Calculated properties

crystal, symmetry, method, remark, ΔHf [eV atom⁻¹], observed
CdPbBr6, R-3, optB88-vdW, -, -0.85, -
ordered Cd0.25Hg0.75S, I-42m, r²SCAN, -, -0.38, -
ZnHg5Te6, I222, PBEsol, -, -0.11, -
HfAgInSn, Pmmm, PBEsol, -, -0.19, -
Ti4SnN2O, P-6m2, HSE06, doubtful: it includes the strain energy of another functional's geometry, -1.63, -
NbRh2, Cmmm, r2SCAN+SOC, -, -0.55, -
LaPd4Pt, Cmmm, optB88-vdW, doubtful: it includes the strain energy of another functional's geometry, -0.65, -
HgZn5S4Se2, P3m1, PET-OMat-S (machine-learned potential), -, -0.65, -
ordered In0.75Al0.25P0.5As0.5, Cmm2, PET-OMAD-S (machine-learned potential), -, -0.26, -
NbCu4, I4/m, r²SCAN, -, 0.12, -
Nb2Pd3, Immm, SevenNet-0 (machine-learned potential), -, -0.35, -
Cs2PdH4, P4_2/mnm, MACE-MPA-0 (machine-learned potential), -, -0.35, -
MgZn6Se5Te2, R3m, MACE-MPA-0 (machine-learned potential), -, -0.68, -
W2IrRu, Cmmm, RPA@r2SCAN, -, -0.12, -
Sr2CaNi3Si6, C2/m, SevenNet-0 (machine-learned potential), -, -0.57, -
Nb4AuC2S, P-6m2, BLYP, doubtful: it includes the strain energy of another functional's geometry, -0.65, -
Al3PAs2, Pmm2, PET-OMat-S+D3(BJ) (machine-learned potential), -, -0.46, -
Cd3FeCu2O6, C2/m, LDA, doubtful: it includes the strain energy of another functional's geometry, -1.03, -
AuCu, I41/amd, RPA@r2SCAN, -, -0.07, "AuCu (P4/mmm): formation enthalpy -18 kJ/mol (at 320 K, by liquid tin solution calorimetry)"
CdInPSe, R3m, HSE06, doubtful: it includes the strain energy of another functional's geometry, -0.52, -
ordered ZrAl0.5In0.5, Pmmm, HSE06, -, -0.44, -
Mg2CdSnS4, R3m, PET-MAD-S 1.6 (machine-learned potential), -, -1.12, -
NaBeAs, P-6m2, HSE06, -, -0.47, -
Al2NP, P3m1, vdW-DF3-opt1, -, -0.80, -